Crystal & Space group & Case & Theory & Remark & Result & experiment \\
\hline
zinc-blende ZnSe & - & +0.75% equibiaxial strain in (001) & PBE0@PBE & - & calculated lowest direct band-gap energy E_dir 3.055 eV & unstrained ZnSe (F-43m): band gap 2.58 eV (298 K, direct) \\
zinc-blende CdTe & - & at p = 4.5 GPa & DFT (PBE) & - & cell volume per atom 32.7 Å³/atom & CdTe (F-43m) at ambient pressure: volume 34.01 Å³/atom (diffraction) \\
B2AsSb & P-4m2 & +3.6% biaxial strain in the (001) plane & PBE+D4 & - & total energy per atom referenced to zero strain 29.05 meV per atom; half-trace of the in-plane stress tensor (compression negative) 7.830 GPa & - \\
NbMoHfC & P6̄m2 & - & SevenNet-0 (machine-learned potential) & - & bulk modulus 164 GPa & - \\
Ni₃CuIn₂ & P6̄m2 & - & MACE-MPA-0 (machine-learned potential) & - & single-crystal elastic constant C44 33.90 GPa; Hill-averaged Poisson ratio 0.305; longitudinal wave speed c_L in a polycrystal 4.375 km/s; polycrystalline transverse sound velocity 2.319 km/s; elastic Debye temperature θ_D 304.4 K & - \\
wurtzite MgSe & - & - & PET-OMAD-S (machine-learned potential) & - & E − E_rocksalt 47.00 meV per atom & - \\
LaIrSi₃ & I4mm & - & DFT (PBEsol) & - & density of states within about 0.2 eV of the Fermi energy 0.324 states/eV per atom; orientationally averaged unscreened plasma frequency 3.946 eV; bare in-plane plasma frequency ω_p,ab 3.988 eV; free-carrier plasma energy in the c direction 3.861 eV; ρ × λ (directional average) 18.91 10⁻¹⁶ Ω m²; resistivity–mean free path product in the basal plane 18.90 10⁻¹⁶ Ω m² & - \\
BaIn₄ & I4/mmm & - & DFT (PBEsol) & doubtful: the k-mesh, or the interpolation on it, may be too coarse & bulk resistivity at room temperature 30.2 μΩ·cm & - \\
wurtzite ZnO & - & +1.2% equibiaxial strain in (0001) & PBE+D3(BJ) & - & cell volume per atom 12.1 Å³/atom & unstrained ZnO (P63mc): volume 11.80 Å³/atom (diffraction) \\
Sr4H4Br3Cl & I4mm & - & DFT (PBEsol) & - & static dielectric constant κ 9.4 & - \\
CdCSe₃ & R3̄c & - & DFT (PBEsol) & doubtful: the gap is so narrow that the bands may be inverted & hole effective mass (harmonic mean over directions) 0.683 m_0 & - \\
KO3Br & R3m & +1.2% biaxial strain in the (0001) plane & PET-OMat-S (machine-learned potential) & doubtful: it relaxed to a cell whose proportions differ from the given one's by over 8% & cell volume per atom 19.1 Å³/atom & unstrained KO3Br (R3m): volume 16.95 Å³/atom (diffraction) \\
NbMoN₂ & P6₃/mmc & - & BLYP & - & cell volume per atom 11.0 Å³/atom & - \\
LiCu₂P₂ & I4/mmm & - & DFT (r2SCAN) & - & ρλ along the c-axis 16.54 10⁻¹⁶ Ω m² & - \\
ReP₂ & P6₃/mmc & - & PET-OMAD-S (machine-learned potential) & without LO-TO splitting & highest Γ-point phonon frequency 448 cm-1 & - \\
BaClI & P4/nmm & - & DFT (PBEsol) & - & polycrystalline shear modulus in the Voigt-Reuss-Hill approximation 13.26 GPa; aggregate Young's modulus Y (VRH) 34.54 GPa; single-crystal elastic constant C11 43.79 GPa; single-crystal elastic constant C12 19.08 GPa; single-crystal elastic constant C13 22.07 GPa & - \\